| Crystal | Symmetry | Case | Functional | Remark | Result | experiment |
|---|---|---|---|---|---|---|
| amorphous indium gallium zinc oxide with an atomic ratio of In:Ga:Zn = 1:3:6 | - | O atom (bonded to 1 Ga and 3 Zn at 1.87 to 2.11 Å), defect-free, quenched sample 4 | HSE06 on r2SCAN geometries | such values missed their lab check; a learned potential made the glass | ¹⁷O C_Q -3.37 MHz | - |
| the reaction AlCl3I* → AlCl2I* + Cl* on Al-terminated θ-CuAl2(001) | - | - | rev-vdW-DF2 | - | breaking Al-Cl bond distance at the TS 3.90 angstrom; magnitude of the TS imaginary frequency with the slab atoms held fixed 44 cm^-1; net Bader charge on the adsorbate in the activated complex -1.86 e; ΔZPE‡ (forward) 0.00 eV | - |
| I⁺ elimination from WOI2⁺ in vacuum to yield WOI | - | - | ωB97M-V//ωB97X-D3(BJ) | not checked against measurements; includes a large, rough spin-orbit shift | dissociation energy D_0 5.20 eV | - |
| gas-phase reaction TiCl2(NH2)2 → TiCl2(NH2) + NH2 | - | - | ωB97M-V//PBE0-D3(BJ) | not checked against measurements | BDE_298 320.4 kJ/mol; ΔG_rxn at 298 K and 1 bar 273 kJ/mol; ΔG_rxn at 500 K and 1 bar 241 kJ/mol; ΔG_rxn at 700 K and 1 bar 211 kJ/mol | - |
| baddeleyite-type HfO2 | - | defect pair of the H interstitial and Sr incorporated on the Hf sublattice, net spin 1 μB at charge +2 and 0 μB at charge +1, in a metastable form at charge +1 | DD-r2SCAN | such values missed their lab check | effective vibrational quantum ħΩ at charge +2 along the generalized coordinate Q between charge states +2 and +1 26 meV; lattice relaxation energy in charge state +1, starting from the relaxed structure of charge state +2 1.43 eV; mean number of phonons emitted (Huang–Rhys factor) on relaxing in charge state +1 from the charge +2 geometry 43; effective vibrational quantum ħΩ at charge +1 along the generalized coordinate Q between charge states +2 and +1 29 meV; emission bandwidth at 0 K for electron capture by a center of charge +2 0.56 eV | - |
| bare W(110) | - | one impact of a neutral 5 eV F atom, incident along the normal, aimed at a point 0.1 Å from the highest W atom, on a line that passes 0.10 Å from W at the top and 1.48 Å from W 2.1 Å below the top, slab at 0 K, depths below the host's highest atom, negative above it | r2SCAN molecular dynamics | one trajectory, not a mean | distance of the incident particle from the nearest target atom 1.1 fs into the simulation 3.11 angstrom; distance of the incident particle from the nearest target atom 8.3 fs into the simulation 2.47 angstrom; distance of the incident particle from the nearest target atom 14.9 fs into the simulation 1.83 angstrom; distance of the incident particle from the nearest target atom 21.4 fs into the simulation 1.38 angstrom; distance of the incident particle from the nearest target atom 26.1 fs into the simulation 1.64 angstrom; distance of the incident particle from the nearest target atom 33.5 fs into the simulation 2.37 angstrom | - |
| tetragonal AlTi | #123 | free-standing wire, 0.6 nm across and running along [110],, indices of the four-atom cell, 5 atoms per repeat, as Al3Ti2, 300 K, current along the wire | r²SCAN | not checked against measurements; magnetic here, unlike the bulk, perhaps spuriously; another spin state competes | Sharvin conductance 2.57 G₀; ballistic conductance per unit area 0.696 ×10¹⁵ S/m²; (G_bal/A)/(G_bal/A)_bulk 0.828; bulk-normalized conductivity (CRTA, same τ as bulk) 0.722; ratio of majority-spin to total ballistic conductance 58 % | - |
| the reaction Al(CH2CHCH2)(CH3)* → Al(CH3)* + CH2CHCH2* on Al/Rh-terminated RhAl(110) | - | - | rev-vdW-DF2 | this method missed its lab check | activation energy (E_a) relative to the adsorbed reactant state 0.10 eV | - |
| Mo2N | I41/amd | W migration by the interstitial mechanism | r²SCAN | - | Bader charge on W in the most stable configuration 0.87 e; m_W, lowest-energy state 0.0 μ_B; relaxation volume in the lowest-energy state 21.5 Å^3; shortest W–N interatomic distance in the most stable configuration 2.09 angstrom; shortest W–Mo interatomic distance in the most stable configuration 2.61 angstrom | - |
| NH2/NH-terminated amorphous Si3N4 (4.3 NH2/nm², 4.3 NH/nm²) | - | reaction [C2H3O2]* + HfCp(OMe)3 → OMe* + [C2H3O2]Hf(C5H5)(OMe)2 (HfCp(OMe)3 = (cyclopentadienyl)trimethoxohafnium) at a full inhibitor layer of acetic acid (bound by AcOH + NH2* → C2H3O2* + NH3; 4.3 per nm²), 1.16 nm² cell | rev-vdW-DF2//r2SCAN+rVV10 | not checked against measurements; its edge-sharing tetrahedra may be unusually reactive; one patch of a glass that a learned potential made; the slab has a lower form | E(separated products) − E(separated reactants) -0.33 eV | - |
| otherwise clean Si(001)-2×1 | - | band of the bend of SiH bonded to Ge and two Si (the higher in wavenumber of 2 such; one mode per cell) at the reacting site before the step H* + Cl* → HCl(g) (at the two atoms of one dimer (Si-H and Ge-Cl)), 2.4 nm² cell | GGA-PBEsol | - | ν̃_harm 589 cm^-1 | - |
| low-density amorphous InGaZnO4 (5.24 g/cm³) | - | O atom (bonded to 1 In and 2 Ga at 1.81 to 2.15 Å), defect-free, quenched sample 8 | r²SCAN | such values missed their lab check; a learned potential made the glass | ¹⁷O C_Q 4.21 MHz; asymmetry η_Q of the quadrupole coupling tensor 0.49 | - |
| cubic Laves phase LuAl2 | - | - | RPBE | - | cell parameter a 7.8137 angstrom | a = 7.744 Å (powder XRD) |
| aqueous-phase peroxyacetic acid oxidation of the Si-H bond in a Si(GeH3)F2-H cluster representing SiGe | - | 3 further explicit waters, etchant at 1 mol/L, multistep oxidation | r2SCAN-D4/SMD//B3LYP-D4 | this method missed its lab check | relative Gibbs energy of the pre-reactive complex (25 °C, separated reactants as zero) 25.2 kJ/mol; activation free energy ΔG‡ from the isolated reactants to TS1 at 25 °C (H transfer with formation of the Si-O bond) 21.7 kJ/mol; ΔG of the adduct intermediate with respect to the separate reactants at 25 °C 22.5 kJ/mol; second transition-state free energy at 25 °C for oxygen–hydrogen bond formation with hydrogen transfer and cleavage of the Si–H and O–O bonds, referenced to infinitely separated reactants 24.0 kJ/mol; ΔG of the product complex vs. separated reactants (25 °C) -437.3 kJ/mol | - |
| an extra Al atom in hydrogenated amorphous silicon carbonitride (SiCN:H) with 39% H | - | charge +1, Fermi level at mid-gap, mean over cells' lowest sites | HSE06 on r2SCAN geometries | not checked against measurements; the glass is a bond-switching model; the glass settled further in some cells | dissolution energy with respect to a free Al atom -3.17 eV | - |
| monoclinic ZrHfO4 | #7 | Cu incorporated on the Hf sublattice, polar orthorhombic phase, Hf and Zr in alternate (001) planes, charge 0, spin 3/2, about C1 symmetry, nucleus: Zr with 7 O at 2.03 to 2.29 Å, 3.62 Å from the atom with the most spin | PBEsol on HSE06 geometries | hardly checked against measurements for such a metal; a lower, rearranged state exists; the isotropic part is numerically unsure by about 3 MHz; the isotropic part lacks core polarization | isotropic component of the ⁹¹Zr hyperfine tensor -3.62 MHz | - |
| bilayer InSe (parallel, AbbA BccB → AbbA CaaC sliding) | - | at +2% biaxial strain, sites lettered from the bottom, anions in capitals | r2SCAN+rVV10 | not checked against measurements | interlayer shear strength 325 MPa; 2D elastic coefficient C11 for an individual layer 52.9 N/m; 2D elastic coefficient C12 for an individual layer 13.4 N/m | - |
| reaction cyclo[C(CH3)(NCH3)N(CH3)Si]* → SiN(C(CH3)(NCH3))(CH3)* on Ir(111) | - | - | r2SCAN+rVV10//rev-vdW-DF2 | the same calculation in rev-vdW-DF2 missed its lab check | activation energy (E_a) relative to the adsorbed reactant state 0.55 eV | - |
| gaseous GeCl3(iPr-amd) | - | iPr-amd: N,N'-diisopropylacetamidinato | PBE0-D3(BJ) | - | shortest Ge-Cl bond in the coordination sphere of the central atom 2.156 angstrom; longest Ge-Cl bond length, centre to ligand 2.207 angstrom; shortest Ge-N bond in the coordination sphere of the central atom 1.910 angstrom; longest Ge-N bond length, centre to ligand 2.084 angstrom; IAO charge on the central Ge 1.10 e; q_Bader(Ge), central atom 2.08 e | - |
| gaseous Mn(MeCp) | - | name: (methylcyclopentadienyl)manganese | ωB97M-V//ωB97X-D3(BJ) | - | ground state multiplicity M 7 | - |
| bare TiN(100) | - | reaction [C2H3O2]* + RuCp2 → C5H5* + [C2H3O2]Ru(C5H5)* (RuCp2 = bis(cyclopentadienyl)ruthenium) at a full inhibitor layer of acetic acid (bound by AcOH → C2H3O2* + ½ H2; 5.6 per nm²), 1.78 nm² cell | optB88-vdW//r2SCAN+rVV10 | not checked against measurements; from a constrained structure, not a true saddle | transition-state energy relative to the separated reactants 3.41 eV; activation energy E_a referenced to the adsorbed state 4.04 eV | - |
| dissociative electron attachment to gas-phase RhOF yielding RhO⁻ + F | - | - | CCSD(T)//ωB97X-D3(BJ) | not checked against measurements; some of this molecule's thresholds have a large triples correction; spin-contaminated | thermochemical onset at 0 K 2.57 eV | - |
| a Si dangling bond (backed by two N and one O) near the interface of Si4O5N2 on Si(001) | - | 1.9 Å into the amorphous Si4O5N2 from interface 1, total charge 0, reaction: Si-H + H′2 → Si-H′ + HH′ | r²SCAN | one path at one site in one model; only H's modes are counted; not checked against measurements | ΔZPE of the forward barrier for H 0.063 eV; zero-point energy correction to the forward activation energy, with deuterium 0.045 eV; ZPVE correction to the reverse reaction barrier with H 0.088 eV; zero-point vibrational energy correction to the reverse activation barrier, deuterium isotope 0.062 eV; ΔZPE of reaction for H -0.025 eV; change in reaction energy due to zero-point energy, deuterated -0.017 eV | - |
| gas-phase reaction Zr(SMe)4 → Zr(SMe)3 + SMe | - | - | CCSD(T)//PBE0-D3(BJ) | not checked against measurements | BDE_298 356.2 kJ/mol | - |
| 4H-SiC(0001), with one H on each top Si atom | - | reaction Si-H* + MoOCl4 → Si-Cl* + MoHOCl3, 0.98 nm² cell | r2SCAN+rVV10 | on the hexagonally stacked one of this polytype's two terraces | d_TS(Si–Cl) of the bond formed in the reaction 2.65 angstrom; d_TS(Mo–H) of the bond formed in the reaction 1.96 angstrom; Si–H separation at the saddle point for the bond that breaks 1.83 angstrom; TS imaginary frequency (lower bound) 190 cm^-1 | - |
| amorphous phase of Hf2Si2O5N2 | - | reaction Hf-N + NH3 → Hf-NH2 + H-N of one molecule with one Hf-N bond, at one 2.33 Å bond picked as typical, with the attacked Hf bonded to 6 O and 1 N, and the leaving N to 1 Si and 3 Hf at angles of 90°, 101° and 114° to the bond | r2SCAN+rVV10 | barely checked against measurements; a learned potential made the glass; other bonds change too; probably about 0.2 eV too low, to judge by coupled cluster on molecules; the search is unsure in glasses with a metal; includes the molecule's move from another atom, where it may react more easily | transition-state energy above the molecule's lowest state beside the bond 1.35 eV | - |
| adsorbed SiH2Cl2 on clean NiAl(110) | - | coverage 1.08 per nm², intact | vdW-DF2 | the same calculation in r2SCAN+rVV10 missed its lab check; partly dissociated, with a bond stretched by over 18% | ΔE_ads (negative means binding) 0.11 eV | - |
| gaseous Mo(CO) | - | name: carbonylmolybdenum | PBE0-D3(BJ)//ωB97X-D3(BJ) | - | relative electronic energy of the septet state (quintet = 0) 0.27 eV | - |
| clean silicon (001) surface with a 2×1 reconstruction | - | reaction H2O(g) → OH* + H* (dissociative adsorption) at neighbouring atoms of two dimers in one row (bare Ge and bare Ge), 2.36 nm² cell | transition-state theory on RPBE//r2SCAN+rVV10 | r2SCAN+rVV10 missed its lab check on barriers; a state with two lone dangling bonds may have a lower, spin-polarized form | log10 r (r in s⁻¹ per free site), from the gas phase at 1 Torr and 400 °C -2.4; log10 r (r in s⁻¹ per free site), from the gas phase at 1 Torr and 600 °C -1.3; log10 r (r in s⁻¹ per free site), from the gas phase at 1 Torr and 800 °C -0.6; log10 r (r in s⁻¹ per free site), from the gas phase at 1 Torr and 1000 °C -0.1 | - |
| gas-phase reaction CuI → Cu + I | - | - | a collision-limit estimate on ωB97M-V//PBE0-D3(BJ) | not checked against measurements | upper-limit estimate of log10(k_∞ / s⁻¹) at T = 200 °C -15.2; upper-limit estimate of log10(k_∞ / s⁻¹) at T = 300 °C -10.0; upper-limit estimate of log10(k_∞ / s⁻¹) at T = 400 °C -6.4 | - |
| one Re atom on free-standing monolayer h-BN with a four-atom hole (one B and its three neighbours) | - | where it lands, in a periodic sheet of 68 atoms | HSE06+rVV10 on r2SCAN+rVV10 geometries | - | top filled electronic level, measured from the vacuum level on the side where the atom sits -5.01 eV; LUMO energy referenced to vacuum at the atom-bearing face -2.70 eV | - |
| bare ruthenium(0001) | - | reaction C4H10O3P* + H2 → BuPO3H2 + H* at a full inhibitor layer of butylphosphonic acid (bound by BuPO3H2 → PC4H10O3* + ½ H2; 5.7 per nm²), 1.57 nm² cell, gas at 10 Pa | transition-state theory on r2SCAN+rVV10 | this method missed its lab check on layers' densities and losses; other bonds change too | Arrhenius desorption energy E_des of the gaseous product, T = 250 °C 1.04 eV; log10 A (s⁻¹) for desorption of the gaseous product at 250 °C 21.9; base-10 logarithm of the product desorption rate constant in s⁻¹ at 250 °C 11.9 | - |